Computed values

Formula  Symmetry  Case  Method  Remark  Result  expt.
Cs2ReCl6 (cesium hexachlororhenate(IV))  Fm-3m  -  SCAN  -  max. atomic spin moment ms 2.253 μ_B  -
Al2Co3Se6  R3  spins up-up-down  v2-sregTM  -  max. atomic spin moment ms 2.108 μ_B  -
C14H22CuN4  P-1  at 0.5 GPa  optB88-vdW+U  -  max. atomic spin moment ms 0.585 μ_B  -
Hg2CrAl3O8  R-3m  -  PBEsol  -  max. atomic spin moment ms 2.830 μ_B  -
Sr2MnWO6  P21/c  -  HSE06  not the ground state  max. atomic spin moment ms 4.403 μ_B  ordered moment = 4.54 μB (for Mn, 2.4 K, neutron powder diffraction)
GaMnMo4Se8  F-43m  -1% biaxial strain in the (111) plane  HSE06  -  max. atomic spin moment ms 3.620 μ_B  -
PbFCl-type gadolinium oxide chloride  -  -3% uniaxial strain along [001]  optB86b-vdW+U+SOC  -  max. atomic spin moment ms 6.803 μ_B; largest orbital moment magnitude on any atom 0.009 μ_B  -
NbVSe4  Pm  -  r²SCAN  -  max. atomic spin moment ms 1.414 μ_B  -
alpha-O  C2/m  at 4.5 GPa  LDA  -  max. atomic spin moment ms 1.000 μ_B  -
CoS2Zn  P-4m2  on the lattice of ZnCoSe2  vdW-DF2  -  max. atomic spin moment ms 2.092 μ_B  -
In3MnSr  Pm-3m  +2% uniaxial strain along [001]  r²SCAN  -  max. atomic spin moment ms 3.252 μ_B; E_strain 3.993 meV per atom; σ (uniaxial, tension positive) 2.265 GPa  -
O6ScTiY2  R-3  -  PBEsol+SOC  -  max. atomic spin moment ms 0.690 μ_B; largest orbital moment magnitude on any atom 0.006 μ_B  -
Gd3Ga5O12 (GGG)  Ia-3d  -  HSE06  -  max. atomic spin moment ms 6.947 μ_B  -
RbNaIrF6  P312  -  PBEsol+SOC  doubtful  max. atomic spin moment ms 0.240 μ_B; largest orbital moment magnitude on any atom 0.434 μ_B  -
Cl6MnRh  C2  spins 120° spiral  LDA  -  max. atomic spin moment ms 3.640 μ_B; energy relative to the ferromagnetically initialized state 3.139 meV per Mn atom  -
Fe3Pd4Si  I4/mmm  -  AM05  not the ground state  max. atomic spin moment ms 2.929 μ_B  -